Computed values

| Crystal | Space group | System | Theory | Remark | Calculated E_g [eV] | experimental value |
|---|---|---|---|---|---|---|
| α-Si3N4 | - | uniaxial strain ε = -3% along [1-100] | HSE06@PBE | - | 6.2 | unstrained Si3N4 (P31c): optical gap 5.6 eV (powder, diffuse reflectance edge) |
| antifluorite Na2Se | - | uniaxial strain ε = -2% along [001] | HSE06@PBE | - | 2.9 | - |
| Ru6GeAs | R-3m | - | LDA | - | 0.0 | - |
| rutile GeO2 | - | - | r²SCAN | - | 2.4 | band gap 4.68 eV (rutile) |
| YLuAl2O6 | P-3m1, #164 | -2% (10-10) biaxial strain | mBJ | - | 5.6 | - |
| Sn3Ge4Te7 | C2/m, #12 | +1.5% (010) biaxial strain | HSE06@PBE | doubtful: the step to a band edge, which was taken from another method's bands, may not hold here | 0.3 | - |
| HfGe2Si3N8 | Cm, #8 | uniaxial strain ε = +2.4% along [001] | PBE | - | 1.4 | - |
| Ta2NbVC3 | R3m, #160 | at p = 5 GPa | PBE | - | 0.0 | - |
| CdIn2S4 | C2, #5 | - | HSE06@PBE | - | 2.4 | CdIn2S4 (thiospinel, Fd-3m): band gap 2.3 eV (powder, UV-vis/NIR diffuse reflectance) |
| CaF2 | Fm-3m | - | GW (G0W0@PBE) | - | 10.6 | band gap 11.8 eV |
| LuScGaN3 | I4mm, #107 | - | LDA | doubtful: the gap is so narrow that the bands may be crossed or inverted | 0.1 | - |
| BaPbZr2O6 | Pmm2 | -3% biaxial strain in the (001) plane | mBJ | - | 4.4 | - |
| TaHfWC3 | Imm2, #44 | - | r²SCAN | - | 0.0 | - |
| NaBaNbBiO6 | F-43m, #216 | - | LAK | - | 0.0 | - |
| Tl3SbS3 | R3m, #160 | - | GW (G0W0@PBE) | - | 2.2 | band gap 1.48 eV (direct) |
| LiGaTi2O6 | P4/mmm, #123 | - | PBE | - | 0.0 | - |
| In4ScAlN6 | P3m1, #156 | - | HSE06 | - | 1.7 | - |
| Cd2Bi2Te5 | P-3m1, #164 | uniaxial strain ε = +0.75% along [1-100] | rev-vdW-DF2 | - | 0.0 | - |
| VCoNiSi | I-4m2 | at 16 GPa | PBE | - | 0.0 | - |
| TiNbO4 | I-4m2, #119 | +1.6% [110] uniaxial strain, lateral dimensions fixed | TPSS | - | 0.0 | - |
| Ga4Sn3Si | I-42m | - | RPBE | - | 0.0 | - |
| δ-Al3Ni2 | - | - | PBE | - | 0.0 | - |
| ordered Mg0.5Zn0.5Te | R3m, #160 | -1.5% [11-20] uniaxial strain, lateral dimensions fixed | HSE06@PBE | - | 2.2 | - |
| ordered CdSe0.4Te0.6 | R3m, #160 | sheared by +3.38% between the [1-100] and [11-20] axes | PBEsol+D3 | - | 0.2 | unstrained CdSe0.4Te0.6 (alloy): band gap 1.32 eV (minimum of gap versus composition) |
| BP | F-43m, #216 | using the BAs cell parameters | B3LYP | - | 2.9 | unstrained BP (F-43m): band gap 2.0 eV (300 K) |
| Sn2GeSi | P21/m | - | r²SCAN | - | 0.2 | - |
| ordered CdTe0.25Se0.25S0.5 | Cm, #8 | - | revPBE | - | 0.6 | - |
| CaH2O2 | - | atomically thin sheet | PBE | - | 3.7 | - |
| MoHg6 | Fm-3m, #225 | - | PBEsol | - | 0.0 | - |
| InS | - | sheet | HSE06@PBE | - | 2.8 | - |
| Cs2HgSe | Pm-3m, #221 | - | HSE06@PBE | - | 1.0 | - |
| vacancy-ordered double perovskite Cs2HfCl6 | - | - | HSE06@PBE | - | 5.8 | optical gap 5.6 eV (powder, photoluminescence excitation maximum of the intrinsic 375 nm emission) |